DFT results

MACE-MPA-0 (machine-learned potential) run on Sr2InMnO5F (Pmmm) (remark: not the ground state; without LO-TO splitting) finished: highest-frequency Γ mode without LO–TO splitting = 757 1/cm
PBE+D3(BJ) run on HfSnSe4 (#12), +3.6% biaxial (100) strain at constant perpendicular cell length finished: energy relative to the unstrained structure = 24.51 meV per atom, mean in-plane stress (negative in compression) = 4.097 GPa
PET-OMAD-S (machine-learned potential) run on Ge3C (#156) (remark: without LO-TO splitting) finished: highest-frequency Γ mode without LO–TO splitting = 650 1/cm
HSE06@PBE run on wurtzite ZnS (#186) finished: calculated minimum direct band gap = 3.229 eV [measured: band gap = 3.91 eV (2H, 2 K, gap at Gamma)]
LDA run on MoVC2 (P-3m1) finished: density of states N(E) averaged over approximately EF ± 0.2 eV = 0.711 states/eV per atom, mean Fermi speed = 3.154 10⁵ m/s
rSCAN run on GaAlPSb (#25) finished: CBM effective mass = 0.16 m_0
GGA-PBE run on Mg2AuAg (#225) finished: calculated bandgap energy = 0.00 eV
GGA-PBE run on Mn3AuZn2 (#65) finished: net magnetic moment μ = 1.65 μB per atom
PW91+U run on Cu2WS4, 2D form, uniaxially strained in-plane by +1%, normal to a shortest lattice vector finished: ionization energy = 5.96 eV
GGA-PBEsol run on alpha-CsSnBr3 finished: volume = 38.7 A^3/atom
LDA run on Au (Fm-3m) finished: C44 = 38.17 GPa, νH = 0.438, longitudinal wave speed cL in a polycrystal = 3.420 km s⁻¹, vt (polycrystal) = 1.132 km s⁻¹, Debye temperature ΘD from the average sound velocity = 150.6 K [measured: C44 = 42 GPa (cubic, single crystal, 296.5 K), Poisson's ratio = 0.42 (fcc), longitudinal speed of sound = 3240 m/s (293 K, hard drawn), transverse speed of sound = 1.2 km/s (polycrystal, 295 K), Debye temperature = 170 K (approximate)]
PBEsol+SOC run on HfTaSe4, 2D form finished: density of states N(E) averaged over approximately EF ± 0.2 eV = 0.395 states/eV per atom
PET-OMat-S (machine-learned potential) run on Fe3NiO4 (#47), -1% (001) biaxial strain finished: energy relative to the unstrained structure = 1.365 meV per atom, mean in-plane stress (negative in compression) = -2.172 GPa
r2SCAN+D3(BJ) run on InS (#12) finished: volume = 23.6 A^3/atom [measured: InS (Pnnm): volume = 23.29 Å³/atom (diffraction)]
PET-OMat-S+D3(BJ) (machine-learned potential) run on γ-P3N5, -1.2% (001) biaxial strain finished: volume = 9.0 A^3/atom [measured: unstrained P3N5 (Imm2): volume = 9.25 Å³/atom (diffraction)]
EAM (force field) run on Pd3AuCu4 (#25), uniaxially strained by -2% along [001] finished: energy relative to the unstrained structure = 1.998 meV per atom, uniaxial stress σ (positive in tension) = -2.421 GPa
PET-OMAD-S (machine-learned potential) run on WPO5 (Pnma), +2% uniaxial strain along [010] finished: energy relative to the unstrained structure = 2.712 meV per atom, uniaxial stress σ (positive in tension) = 3.065 GPa
GGA-PBEsol run on CdZnO2 (#160) finished: volume = 13.9 A^3/atom
PET-OMat-S (machine-learned potential) run on HfZr6VN8 (#10) finished: volume = 11.7 A^3/atom
GGA-PBE run on YGaAlN3 (#8), uniaxially strained by +3% along [100] finished: calculated minimum direct band gap = 2.486 eV
SevenNet-0 (machine-learned potential) run on Ba2PbSnO6 (P4/mmm) finished: volume = 15.6 A^3/atom
GGA-PBEsol run on TaNbP2 (Imm2), -1.6% biaxial strain in the (001) plane finished: volume = 15.3 A^3/atom
PW91 run on LaZn2 (P6/mmm), at 2 GPa finished: density of states N(E) averaged over approximately EF ± 0.2 eV = 0.757 states/eV per atom, mean Fermi speed = 4.329 10⁵ m/s
PBE+D3 run on Ca2AsCl (P3m1), -1.5% biaxial strain in the (0001) plane finished: volume = 29.2 A^3/atom
GGA-PBE run on BaCa7Zn4S12 (#6) finished: Ca-site bond distance averaged over the first neighbor shell = 3.056 Å
PBE+D3(BJ) run on In6TeSSe4 (Cm), -2.4% biaxial strain in the (001) plane finished: calculated minimum direct band gap = 1.075 eV
WC run on Al3PAs2 (#44), at the lattice parameters of Ga3PAs2 finished: hole effective mass mh* harmonically averaged over directions = 0.272 m_0
GGA-PBE run on Mn2CoP (#82) finished: length of lattice vector a = 9.113 Å, unit-cell parameter c = 4.498 Å
vdW-DF run on Sr2LaRuO6 (#148), -1.5% (11-20) biaxial strain finished: net magnetic moment μ = 0.30 μB per atom
WC run on In4LiF5 (R-3m), on the lattice of Na4LiF5 finished: calculated bandgap energy = 0.00 eV
GGA-PBEsol run on NiAsS3, 2D form, at the lattice parameters of NiPS3 finished: net magnetic moment μ = 0.15 μB per atom
PBE0 run on Y3AlN4 (P-43m) finished: calculated bandgap energy = 2.42 eV